Computed values

## CoFe (space group R3̄m)
GGA-PBE results
near-Fermi-level density of states (DOS, window half-width ≈ 0.2 eV): 1.150 states/eV per atom
average Fermi velocity: 2.822 10⁵ m/s
spin polarisation near the Fermi level: -45.56 %
largest atomic spin magnetic moment: 2.426 μB
measured: CoFe (Pm-3m): ordered moment = 2.8 μB (for Fe, ordered alloy, approximate, neutron diffraction and magnetization)

## Al₄Ag₃ (space group I4/mmm)
GGA-PBEsol results
remark: doubtful
near-Fermi-level density of states (DOS, window half-width ≈ 0.2 eV): 0.307 states/eV per atom

## TaHfC₂ (space group P4̄m2)
GGA-PBEsol results
near-Fermi-level density of states (DOS, window half-width ≈ 0.2 eV): 0.328 states/eV per atom
average Fermi velocity: 6.018 10⁵ m/s
GH: 70.06 GPa
Young's modulus (Voigt–Reuss–Hill average): 188.5 GPa
C11: 307.1 GPa
C12: 137.4 GPa
measured: TaHfC2 (alloy, Fm-3m): Young's modulus = 549 GPa (95.7% dense)

## W2As3 (space group C2/m)
GGA-PBEsol results
near-Fermi-level density of states (DOS, window half-width ≈ 0.2 eV): 0.372 states/eV per atom

## Sr2CoVO6 (space group P4/mmm)
PBEsol+U results
near-Fermi-level density of states (DOS, window half-width ≈ 0.2 eV): 0.105 states/eV per atom
spin polarisation near the Fermi level: 70.74 %
largest atomic spin magnetic moment: 2.023 μB

## VSnS3Se (space group P3m1)
GGA-PBE results
near-Fermi-level density of states (DOS, window half-width ≈ 0.2 eV): 0.460 states/eV per atom
spin polarisation near the Fermi level: 71.75 %
largest atomic spin magnetic moment: 1.512 μB

## B2 AlNi (space group Pm3̄m), +3% [110]/[001] shear strain
r²SCAN results
near-Fermi-level density of states (DOS, window half-width ≈ 0.2 eV): 0.398 states/eV per atom
average Fermi velocity: 7.531 10⁵ m/s
E_strain: 4.315 meV per atom
shear stress σs: 3.956 GPa

## RuMoCN (space group P3m1)
GGA-PBE results
near-Fermi-level density of states (DOS, window half-width ≈ 0.2 eV): 0.553 states/eV per atom

## BC8 Ge
GFN1-xTB (tight binding) results
near-Fermi-level density of states (DOS, window half-width ≈ 0.2 eV): 0.168 states/eV per atom
GH: 34.00 GPa
Young's modulus (Voigt–Reuss–Hill average): 86.46 GPa
ΔE vs. the cubic diamond phase: 135.9 meV per atom
measured: Ge (Fd-3m): shear modulus = 52 GPa (300 K), Young's modulus = 132 GPa

## PdIr₂ (space group I4/mmm), uniaxially strained by -4.5% along [001], zero transverse strain
SCAN results
near-Fermi-level density of states (DOS, window half-width ≈ 0.2 eV): 0.960 states/eV per atom
E_strain: 42.03 meV per atom
longitudinal stress in uniaxial tension (+) or compression (−): -22.96 GPa

## ZrPb3 (space group I4/mmm)
GGA-PBEsol results
near-Fermi-level density of states (DOS, window half-width ≈ 0.2 eV): 0.617 states/eV per atom
C11: 79.58 GPa
C12: 96.48 GPa
C13: 44.43 GPa
C33: 95.81 GPa
C44: 5.05 GPa

## Ga₄NPAs₂ (space group Pmm2)
PBE+D3(BJ) results
near-Fermi-level density of states (DOS, window half-width ≈ 0.2 eV): 0.199 states/eV per atom

## PtSSe, freestanding sheet
MS2 results
near-Fermi-level density of states (DOS, window half-width ≈ 0.2 eV): 0.750 states/eV per atom

## Nb4C2PS (space group P-6m2), +2.4% biaxial strain in the (0001) plane, other dimensions held
DFT-LDA results
near-Fermi-level density of states (DOS, window half-width ≈ 0.2 eV): 0.420 states/eV per atom

## PdPt₃GeSi₃ (space group Pm), uniaxial strain ε = -2.4% along [010]
GGA-PBEsol results
near-Fermi-level density of states (DOS, window half-width ≈ 0.2 eV): 0.244 states/eV per atom
E_strain: 3.548 meV per atom
longitudinal stress in uniaxial tension (+) or compression (−): -3.135 GPa

## L12 Ni₃Fe
GGA-PBEsol results
near-Fermi-level density of states (DOS, window half-width ≈ 0.2 eV): 0.758 states/eV per atom
spin polarisation near the Fermi level: -58.88 %
largest atomic spin magnetic moment: 2.829 μB
direction-averaged ωp: 5.907 eV
direction-averaged ρλ: 8.386 10⁻¹⁶ Ω m²
measured: ordered moment = 2.97 μB (Cu3Au type, for Fe, ordered, neutron diffraction)

## fluorite-type CoSi₂, external pressure of 1.5 GPa
r²SCAN results
near-Fermi-level density of states (DOS, window half-width ≈ 0.2 eV): 0.318 states/eV per atom
average Fermi velocity: 7.957 10⁵ m/s
melting point: 1924 K
measured: CoSi2 (CaF2 type, Fm-3m) at ambient pressure: melting point = 1326 °C

## V₃ZrSi₄ (space group Pm)
DFT-LDA results
near-Fermi-level density of states (DOS, window half-width ≈ 0.2 eV): 0.807 states/eV per atom

## δ2-MoN
GGA-PBE results
near-Fermi-level density of states (DOS, window half-width ≈ 0.2 eV): 0.482 states/eV per atom

## CuH₂ (space group P4₂/mnm)
WC results
near-Fermi-level density of states (DOS, window half-width ≈ 0.2 eV): 0.155 states/eV per atom

## Nb2SiN (space group P4/mmm)
r²SCAN results
near-Fermi-level density of states (DOS, window half-width ≈ 0.2 eV): 0.575 states/eV per atom
average Fermi velocity: 5.835 10⁵ m/s

## Al₃NiIrRu (space group P4mm)
DFT-LDA results
near-Fermi-level density of states (DOS, window half-width ≈ 0.2 eV): 0.281 states/eV per atom

## CuCaP (space group P6₃/mmc), -1.5% equibiaxial strain in (0001)
GGA-PBEsol results
remark: doubtful
near-Fermi-level density of states (DOS, window half-width ≈ 0.2 eV): 0.164 states/eV per atom

## Ti3Mo2Cu5 (space group P3m1), at 10 GPa
r²SCAN results
near-Fermi-level density of states (DOS, window half-width ≈ 0.2 eV): 0.866 states/eV per atom